At the r²SCAN level, lonsdaleite (carbon) (-0.8% biaxial strain parallel to (0001)) shows a volume of 5.6 Å³ per atom. Experimentally, unstrained C (P63/mmc) has a volume of 5.66 Å³/atom (diffraction).
According to PBE+D3(BJ), SbVS4 (space group P3m1) has a volume of 19.9 Å³ per atom.
According to LDA, rhombohedral Al$_{3}$GaP$_{3}$As (space group R3m, rhombohedral) has a volume of 20.6 Å³ per atom.
At the MACE-MPA-0 (machine-learned potential) level, cubic NbTaNa$_{2}$Se$_{6}$ (space group Fm$\bar{3}$m, cubic) (pressurized to 4 GPa) shows a volume of 25.0 Å³ per atom.
At the PBE+U level, NaCdCrF6 (space group P-31c) shows a volume of 13.8 Å³ per atom.
According to GGA-PBEsol, CoNi4Si10 (space group R-3m) has a volume of 12.9 Å³ per atom.
At the CHGNet 0.3.0 (machine-learned potential) level, K2Se3 (space group Cmc21) (-3% biaxial strain in the (010) plane) (remark: doubtful: it relaxed to a cell whose proportions differ from the given one's by over 8%) shows a volume of 32.3 Å³ per atom. Experimentally, unstrained K2Se3 (Cmc21) has a volume of 30.89 Å³/atom (diffraction).
At the SevenNet-l3i5 (machine-learned potential) level, trigonal YAgSe$_{2}$ (space group P3m1, trigonal) shows a volume of 28.8 Å³ per atom.
At the LDA level, trigonal AlB$_{2}$N$_{2}$P (space group P3m1, trigonal) shows a volume of 9.3 Å³ per atom.
According to PET-OMat-S (machine-learned potential), monoclinic Ti$_{3}$Te$_{4}$ (space group C2/m, monoclinic) (+1% biaxial strain parallel to (001)) has a volume of 24.8 Å³ per atom.
According to r²SCAN, tetragonal lanthanum copper oxysulfide (LaCuOS) (space group P4/nmm, tetragonal) has a volume of 16.9 Å³ per atom. Experimentally, it has a volume of 17.00 Å³/atom (diffraction).
At the GGA-PBEsol level, Y2ScAlN4 (space group P2/m) (at 6 GPa) shows a volume of 11.7 Å³ per atom.